DFT results

Sr3AsP2 in P-62m was studied in r2SCAN+rVV10, where its highest AO figure of merit for longitudinal acoustic waves equals 63.70 10⁻¹⁵ s³/kg, its maximum Brillouin figure of merit n⁷p²/(ρv) equals 211 10⁻⁹ m² s/kg, its pressure coefficient of the mean refractive index equals 10.29 10⁻³ per GPa and its maximum stress-optic coefficient equals 32.78 per TPa.
Within Boltzmann equation in r2SCAN, with Lu's mass set to 45, LuSnSbO$_6$ in P312 (temperature: 300, mass of: Lu, mass: 45.0) is found to have an off-diagonal share of the phonon thermal conductivity at 300 K from r2SCAN Boltzmann transport with one atomic species assigned a different mass of 1.49 %, a four-phonon contribution to the total scattering rate of heat-carrying phonons at 300 K with one element's mass modified (BTE, r2SCAN) of 2.3 %, a mean free path Λ$_{50}$ at which the normalized cumulative κ$_{lat}$ reaches 0.5 (r²SCAN BTE, one element's mass modified, T = 300 K) of 62.6 nm, a lattice thermal conductivity along the a axis at 300 K from the Boltzmann transport equation in r2SCAN with the atomic mass of one element changed of 17.21 W/m-K, a κ$_L$ along b at 300 K (r2SCAN, phonon BTE, modified mass for one element) of 17.21 W/m-K and a c-axis lattice thermal conductivity at 300 K from the Boltzmann transport equation in r2SCAN with the atomic mass of one element altered of 10.90 W/m-K.
CaHf3N4 in R-3m was studied in r2SCAN meta-GGA, where its RMS Fermi velocity v$_F$,rms equals 7.42 10⁵ m/s, its ħω_p,a equals 5.36 eV, its b-axis plasma energy ħω_p equals 5.36 eV and its intraband plasma frequency for c-axis polarisation equals 3.95 eV.
Within r2SCAN+U, a (001) slab of orthorhombic DyFeO$_3$ is found to have a specific surface energy of 1.52 J/m².
KBH4 in P42/nmc was studied in r2SCAN meta-GGA, where its enthalpy of formation equals -0.46 eV/atom. In experiments on KBH4 (Fm-3m), the formation enthalpy is -227.4 kJ/mol (298 K).
Ni$_5$Zn$_2$Sn in I4/mmm was studied in r2SCAN meta-GGA, where its cell volume per atom equals 12.1 Å^3/atom.
A (11$\bar{1}$) slab of baddeleyite-type NbON in P2$_1$/c was studied in r2SCAN+rVV10, where its specific surface energy equals 1.57 J/m².
alpha-HgS was studied in r2SCAN+rVV10, where its enthalpy of formation equals -0.24 eV/atom. As measured, HgS (P3121) has a formation enthalpy of -13.9 kcal/mol (cinnabar, red form).
Zn$_2$InCr$_3$S$_8$ in R$\bar{3}$m was studied in r2SCAN meta-GGA, where its cell volume per atom equals 18.8 Å^3/atom.
K2Pb2Ge2O7 in P-3 was studied in HSE06 hybrid DFT, where its calculated energy gap equals 4.06 eV.
AcOF in F$\bar{4}$3m was studied in r2SCAN meta-GGA, where its enthalpy of formation equals -4.09 eV/atom.
GaVO4 in I-4 was studied in r2SCAN+rVV10, where its cell volume per atom equals 18.0 Å^3/atom.
Within r2SCAN meta-GGA, ZnInGaO4 in P21/m (temperature: 300) is found to have a largest principal value of the r2SCAN BTE lattice thermal conductivity tensor at 300 K of 12.45 W/m-K, an average lattice thermal conductivity κ$_L$ at 300 K without isotope scattering (Boltzmann transport equation, r2SCAN) of 9.85 W/m-K, a proportion of heat-carrying phonon scattering due to four-phonon interactions in an r2SCAN BTE calculation at 300 K of 16.5 %, a κ-weighted median phonon MFP (r2SCAN, BTE, 300 K) of 75.0 nm, an a-axis lattice thermal conductivity at 300 K (r2SCAN, phonon BTE) of 9.27 W/m-K and a κ$_{ph}$(300 K) parallel to b from the Peierls–Boltzmann equation at the r²SCAN level of 12.45 W/m-K.
Within phonons at Γ and the response to a field (r2SCAN), W2SbAs3O12 in Pm is found to have a static dielectric constant used in AMSET of 12.8 and an effective polar optical phonon energy of 75 meV.
Within r2SCAN+rVV10, chalcopyrite AgAlS$_2$ is found to have a lowest zone-center optical phonon frequency of 34 cm^-1 and a highest Γ-point phonon frequency including LO–TO splitting of 497 cm^-1.
Within time-dependent r2SCAN, Mg$_5$Al$_2$Te$_8$ in I$\bar{4}$m2 is found to have an energy of the dominant peak in the electron energy-loss spectrum from time-dependent DFT of 14.0 eV.
Within r2SCANh, Cu$_2$ZnSiSe$_3$S in Cm is found to have an electronic dielectric constant of 7.04, a lowest zone-center optical phonon frequency of 69 cm^-1 and a highest Γ-point phonon frequency including LO–TO splitting of 490 cm^-1.
Within PET-OMAD, anharmonic (SCPH), on a structure that the potential relaxed and DFT didn't, Hf3AlN in Cmcm (temperature: 300) is found to have a MLIP-based SCPH lowest static phonon frequency of the superlattice at 300 K of 46 cm^-1, a lowest static phonon frequency among unit-cell-doubling modes at 300 K from SCPH using a machine-learning interatomic potential of 48 cm^-1, an anharmonicity measure σ including zero-point motion at 300 K from SCPH with a machine-learned potential of 0.16, a MLIP-based SCPH lattice vibrational free energy at 300 K of -3.9 meV per atom, an onset temperature of phonon stability (SCPH, ML potential) of 0.0 K and an anharmonicity score at 300 K for classical nuclei from SCPH with an ML potential of 0.15.
MnNi$_3$Ga in Cmmm was studied in r2SCAN meta-GGA, where its site magnetic moment (max.) equals 3.57 μB, its saturation magnetic polarisation J$_s$ equals 0.00 T, its absolute value of the spin polarization at E$_F$ equals 0.00 % and its energy of the lowest non-ferromagnetic order relative to the ferromagnetic state equals -90 meV per magnetic atom.
Within r2SCAN+rVV10, NbTe$_4$ in P4/ncc is found to have a shear modulus of 26 GPa and a Young's modulus of 64 GPa.
Within r2SCAN meta-GGA, ZrNbTc in I4mm (elements: metals) is found to have an E$_{form}$ of the lowest-energy stoichiometric antisite pair of 0.25 eV.
Within r2SCAN meta-GGA, CuSbAs$_2$ in I$\bar{4}$2d is found to have a mass density of 5.76 g/cm^3, an energy relative to the most stable decomposition products of 49 meV per atom, a cohesion energy of 3.00 eV/atom and a DOS at the Fermi level of 0.09 per eV per atom.
K$_3$NdSb$_2$O$_6$ in P$\bar{3}$ was studied in r2SCAN meta-GGA, where its shear modulus equals 25 GPa and its Young's modulus equals 62 GPa.
Within Boltzmann equation in r2SCAN, Cu$_2$InGaSeS$_3$ in P1 is found to have a fractional contribution of intermode tunnelling to κ$_{ph}$ at T = 300 K from the phonon Boltzmann equation in r2SCAN of 1.54 %, a κ$_L$,max/κ$_L$,min at 300 K (r2SCAN, BTE) of 1.20, a r2SCAN BTE phonon thermal conductivity κ$_{ph}$ in the direction of poorest heat conduction at 300 K of 6.10 W/m-K, a mean phonon Γ/ω at 300 K (r2SCAN BTE) of 2.46 % and a mean κ$_{lat}$ at T = 300 K obtained by solving the phonon Boltzmann equation with r2SCAN force constants of 6.58 W/m-K.
Within Boltzmann equation in the hybrid HSE06, with Hg's mass set to 89, CuHg2InS4 in I-42m (temperature: 300, mass of: Hg, mass: 89.0) is found to have a direction-averaged lattice thermal conductivity κ$_{lat}$ at 300 K from the HSE06 phonon BTE with one element's atomic mass altered of 3.10 W/m-K, a maximum directional κ$_{lat}$ at T = 300 K from the phonon BTE with HSE06 force constants and an artificial mass for one element of 3.20 W/m-K, a HSE06 Boltzmann-transport lattice thermal conductivity κ$_l$ along the poorest-conducting direction at 300 K after mass substitution on one element of 2.90 W/m-K, a HSE06 BTE anisotropy factor of κ$_{lat}$ (max/min over directions) at T = 300 K with the mass of one atomic species changed of 1.10, an average isotopically pure lattice thermal conductivity at 300 K (BTE, HSE06, atomic mass of one element changed) of 3.11 W/m-K and a HSE06-BTE average phonon linewidth normalized by frequency at 300 K with mass substitution on one element of 3.59 %.
BaSnS$_2$ in P2$_1$/c was studied in r2SCAN's bands fitted to HSE06's (with spin-orbit coupling), where its HSE06 band gap of the underlying bands, including spin–orbit coupling equals 2.36 eV.
Within TASK, cubic spinel AgIn$_5$S$_8$ in F$\bar{4}$3m is found to have a calculated energy difference ΔE$_g$ between the smallest direct and fundamental band gaps in TASK of 0.03 eV.
DyFe2SiC in Cmcm was studied in r2SCAN meta-GGA, where its cell volume per atom equals 13.5 Å^3/atom.
ThMnCo4 in P-6m2 was studied in r2SCAN meta-GGA, where its site magnetic moment (max.) equals 3.22 μB, its saturation magnetic polarisation J$_s$ equals 1.19 T and its energy of the lowest non-ferromagnetic order relative to the ferromagnetic state equals 61 meV per magnetic atom.
Zr$_4$GeTe$_5$ in C2/m was studied in the Boltzmann equation for a metal (on r2SCAN's electron-phonon coupling, with PBEsol's spin-orbit correction), where its r2SCAN electron mean free path at 300 K, including any spin-orbit correction equals 3.8 nm, its resistivity due to phonon scattering at 300 K, calculated with the r2SCAN functional and any correction for spin-orbit interaction equals 88.80 μΩ cm, its 300 K resistivity of 8-nm-wide square nanowires from r2SCAN, corrected for spin-orbit interaction where applicable equals 76.8 μΩ cm, its Drude relaxation time at 300 K (r2SCAN, with any spin-orbit correction) equals 8.2 fs, its ratio of the largest to the smallest principal resistivity equals 4.48 and its ρ$_{ph}$(300 K) along the most conductive axis equals 60.12 μΩ cm.
Within r2SCAN+rVV10, InGeTe$_3$ in R$\bar{3}$ (temperature: 300) is found to have a largest principal value of the r2SCAN BTE lattice thermal conductivity tensor at 300 K of 2.26 W/m-K, an average lattice thermal conductivity κ$_L$ at 300 K without isotope scattering (Boltzmann transport equation, r2SCAN) of 1.76 W/m-K, a proportion of heat-carrying phonon scattering due to four-phonon interactions in an r2SCAN BTE calculation at 300 K of 6.1 %, a κ-weighted median phonon MFP (r2SCAN, BTE, 300 K) of 36.2 nm, an a-axis lattice thermal conductivity at 300 K (r2SCAN, phonon BTE) of 2.26 W/m-K and a κ$_{ph}$(300 K) parallel to b from the Peierls–Boltzmann equation at the r²SCAN level of 2.26 W/m-K. In the lab, InGeTe3 (R-3) shows a thermal conductivity of 1.083 W/(m K) (polycrystal, 300 K, less the electrons' part, total conductivity less the Wiedemann-Franz electronic part).
Within r2SCAN meta-GGA, Ca$_2$Fe$_2$N$_3$ in C2/m (remark: without scattering by spins) is found to have a κ$_{ph}$(300 K) parallel to b from the Peierls–Boltzmann equation at the r²SCAN level of 7.02 W/m-K and an average lattice thermal conductivity κ$_L$ at 300 K without isotope scattering (Boltzmann transport equation, r2SCAN) of 7.88 W/m-K.